Computed values

Q: What does LDA give for cubic La2 Mg1 S4 (Fd-3m) (under 4.5 GPa pressure)?
A: The V/N is 25.5 Å³/atom.

Q: What does PBE give for Hf3Zr2CN4 (R3m) (+2% biaxial strain in the (10-10) plane, other dimensions held)?
A: The average DOS within approximately ±0.2 eV of the Fermi level is 0.310 states/eV per atom.

Task: estimate the r2SCAN result for LaTeCl (P4/nmm) (-1.2% uniaxial strain along [110]).
Answer: lowest optical phonon frequency at Γ (imaginary shown as negative) 63.21 1/cm

Task: estimate the PBE result for orthorhombic Hg1 Mg1 Se1 Te1 (Pmm2).
Answer: V/N 32.0 Å³/atom

Task: estimate the PBEsol result for monoclinic Nb2 Se6 Ta1 (C2/m).
Answer: average DOS within approximately ±0.2 eV of the Fermi level 0.435 states/eV per atom

Task: estimate the AM05 result for Ga3As2Sb (I-4m2).
Answer: V/N 24.7 Å³/atom

Task: estimate the LDA (VWN) result for tetragonal Ni3 Ru1 Si8 (P4/mmm).
Answer: computed band gap 0.00 eV

Task: estimate the PBE result for rhombohedral Al1 In1 N2 (R3m).
Answer: a 3.330 Å, c lattice constant 16.55 Å, ρ_calc 5.322 g cm⁻³, avg. NN distance r_NN 1.965 Å and smallest separation between any indium atom and another atom 2.119 Å

Q: What does PET-OMat-S (machine-learned potential) give for Pd2AuAg (C2/m) (at 15 GPa)?
A: The V/N is 15.1 Å³/atom.

Q: What does PBE give for trigonal Hf2 O9 Pb3 Zr1 (P-3m1)?
A: The lowest optical phonon frequency at Γ (imaginary shown as negative) is -127.0 1/cm.

Task: estimate the PBE result for TiNiSi-type MnNiSi.
Answer: net spin moment 0.92 μ_B/atom
In experiments on it, the saturation moment per atom is 0.8733 μB (saturation magnetization).

Q: What does GLLB-SC give for trigonal Ga1 In1 N2 (P3m1) (ε_[0001] = -1%, uniaxial)?
A: The computed band gap is 1.02 eV.
In experiments on In0.5Ga0.5N (alloy, wurtzite, P63mc), the band gap is 1.75 eV (film, 295 K, optical absorption).